DFT results

With HSE03, we obtain for FeAu2In [Pmmm] (-1.5% uniaxial strain along [100]) (remark: doubtful) a calculated band gap Eg of 0.0 eV.
With MACE-MPA-0 (machine-learned potential), we obtain for LiBa2Fe2N3 [C2/c] a heat of formation of -0.5 eV atom⁻¹.
With HSE06, we obtain for PbN3Br [P21/m] a calculated band gap Eg of 3.9 eV.
When HfCuSn (P63mc) is measured, a = 4.437, c = 6.387 Å (polycrystal, powder X-ray diffraction). Calculations on HfCuSn [P63mc] with r2SCAN yield a lattice constant a of 4.444 angstrom, a c of 6.422 angstrom, a crystallographic density Dx of 10.91 g/cm3, an average nearest-neighbour interatomic distance of 2.680 angstrom and a minimum nearest-neighbour distance for Sn of 2.606 angstrom.
With PET-OMat-S (machine-learned potential), we obtain for MgPt5Al2 [I4/mmm] a B0 of 175 GPa.
With PET-OMAD-S+D3(BJ) (machine-learned potential), we obtain for C20H8S2 [P21/c] (at 3 GPa) (remark: doubtful: it relaxed to a cell whose proportions differ from the given one's by over 8%; without LO-TO splitting) a maximum zone-center phonon frequency (no LO-TO splitting) of 3128 cm-1.
Calculations on Ti4RuAl5 [P4/mmm] with PBEsol yield a heat of formation of -0.4 eV atom⁻¹.
With r2SCAN+D3(BJ)-ATM, we obtain for C3H9BrSn [P21/m] (remark: doubtful) an orientationally averaged effective hole mass (harmonic average) of 2.867 m_0.
With SCAN, we obtain for Ti6AlPb [P-6m2] (remark: doubtful: the average over energy may be far from the value at the Fermi level itself, and can even change the other way) a N(E) within ~0.2 eV of EF of 0.829 states/eV per atom.
In the lab, unstrained CoGe2 (phase not stated) shows a band gap of 0 eV (metallic, no gap). With PBEsol, we obtain for cobalt digermanide [Cmce] (+1% uniaxial strain along [100]) a calculated band gap Eg of 0.0 eV.
Calculations on Sc5Ir4Pd [P4/mmm] with PBEsol yield a N(E) within ~0.2 eV of EF of 0.318 states/eV per atom.
Calculations on C22H14N2O2S [C2/c] (+1.6% biaxial strain in the (100) plane, other dimensions held) with HSE06+D3(BJ) (remark: doubtful) yield a CBM effective mass of 3.87 m_0.